Computed values

- wurtzite germanium carbide [P63mc, No. 186], (10-10) surface, H-capped slab of thickness 16.9 Å: r2SCAN meta-GGA conduction band minimum below the vacuum level 1.6 eV
- RuNiGe2 [Pmn21, No. 31]: SevenNet-l3i5 (machine-learned potential) (remark: without LO-TO splitting) ω_max(Γ) 265 cm^-1
- TiO2 (titania) [Pnma, No. 62]: Buckingham (force field) volume 17 Å³ per atom; vs measured: TiO2 (P42/mnm): volume 10.41 Å³/atom (diffraction)
- CdP2SnS6 [R-3, No. 148], sheet, 1 monolayer: PBE+D2 E_vac − E_VBM 5.7 eV
- GeSi2N4 [P21/m], (010) surface, 4.4 Å film: HSE06@PBE conduction band minimum below the vacuum level 4.9 eV
- FeCoNi [Imm2], neutral B interstitial, 27-atom cell, from the pure elements: r2SCAN meta-GGA (remark: doubtful: it includes the strain energy of another functional's geometry) E_form 1.8 eV
- RuFe2Ni [P4/mmm, No. 123], (110) surface, film thickness 8.4 Å: GGA-PBE D(E) averaged from about 0.2 eV below to about 0.2 eV above E_F 1.330 states/eV per atom, spin polarization P close to the Fermi level -13.26 %, largest local magnetic moment (spin contribution) 2.828 μB
- BaSrTi2O6 (BST 50/50) [P4mm, No. 99], lead replacing strontium (Pb_Sr), 1 of 4 replaced: RPBE (remark: doubtful: it includes the strain energy of another functional's geometry) ΔE_sub 4.4 eV